Simulation summary

tetragonal AsGa2InSb2 (space group I-4m2, No. 119), +1% uniaxial strain along [100], other dimensions held
functional: DFT (LDA)
calculated band gap: 0.0 eV

tetragonal CrN2Ti (space group P4/mmm, No. 123)
functional: revTPSS
calculated band gap: 0.0 eV

wurtzite GaN (space group P63mc), -3% biaxial strain in the (11-20) plane
functional: HSE06@PBE
calculated band gap: 3.2 eV
experiment: unstrained GaN (P63mc): band gap 3.45 eV (298 K, direct)

Zn3Bi2 (space group Pn-3m), at 3 GPa
functional: PW91
calculated band gap: 0.0 eV

MgZnO2 (space group P3m1)
functional: HSE06@PBE
calculated band gap: 3.5 eV
experiment: Mg0.5Zn0.5O (alloy): band gap 4.5 eV (film, metastable solid solution)

magnesite (CMgO3), +3.6% uniaxial strain along [11-20]
functional: GW (G₀W₀@PBE)
calculated band gap: 8.2 eV

orthorhombic AlN4Y3 (space group Cmmm, No. 65)
functional: GLLB-SC
calculated band gap: 1.9 eV

rhombohedral Fe3Ni4Pt (space group R-3m, No. 166)
functional: DFT-PBE
calculated band gap: 0.0 eV

trigonal ordered AlP0.5As0.5 (space group P3m1, No. 156), -1% uniaxial strain along [0001]
functional: GW (G₀W₀@PBE)
calculated band gap: 2.4 eV

trigonal ordered Si0.5Ge0.5 (space group P3m1, No. 156), +3.6% biaxial strain in the (0001) plane, other dimensions held
functional: DFT-PBEsol
remark: doubtful: the gap is so narrow that the bands may be crossed or inverted
calculated band gap: 0.1 eV
experiment: Si0.5Ge0.5 (alloy, amorphous): optical gap 1.43 eV (film, hydrogenated a-Si,Ge:H, about 50 at.% Ge, magnetron sputtered, Tauc plot)

Ga3S2Te, free-standing 2D crystal, +1.5% uniaxial strain in its plane, at right angles to a shortest lattice vector
functional: HSE06@PBE
calculated band gap: 2.3 eV

rock-salt SSr (space group Fm-3m, No. 225)
functional: GW (G₀W₀@PBE)
calculated band gap: 4.1 eV
experiment: band gap 4.1 eV

monoclinic GeN8Si4Zr (space group Pm, No. 6)
functional: DFT-r2SCAN
calculated band gap: 3.1 eV

hexagonal P4Sn3 (space group P63/m, No. 176)
functional: PBE+D3
calculated band gap: 0.0 eV

YScInN3 (space group Imm2), +5.4% shear strain between [001] and [100]
functional: DFT-PBEsol
calculated band gap: 1.1 eV

rhombohedral B2LaO6Sc (space group R-3, No. 148), -0.75% uniaxial strain along [11-20]
functional: SCAN
calculated band gap: 5.4 eV

Cd2Zn3S4Se (space group R3m), at 1 GPa
functional: DFT-PBEsol
calculated band gap: 1.2 eV

orthorhombic Ba2In2O5
functional: DFT-r2SCAN
calculated band gap: 1.4 eV
experiment: optical gap 2.94 eV (at an unstated temperature, by diffuse reflectance spectroscopy, on a polycrystal)

trigonal Ag2CuSn (space group P3m1, No. 156), at 8 GPa
functional: DFT-r2SCAN
calculated band gap: 0.0 eV

orthorhombic ordered Si0.5Sn0.5 (space group Imm2, No. 44)
functional: PBE0
calculated band gap: 0.8 eV

SnGe2SiO8 (space group P2)
functional: DFT-PBE
calculated band gap: 1.8 eV

orthorhombic CdKN2Y (space group Pmm2, No. 25), on the lattice of RbYCdN2
functional: AM05
calculated band gap: 0.2 eV

TlAlTe2 (space group I4/mcm)
functional: HSE06@PBE
calculated band gap: 1.0 eV

orthorhombic Fe3Ni3Si2 (space group Pmmm, No. 47), -2% biaxial strain in the (100) plane
functional: DFT (LDA)
calculated band gap: 0.0 eV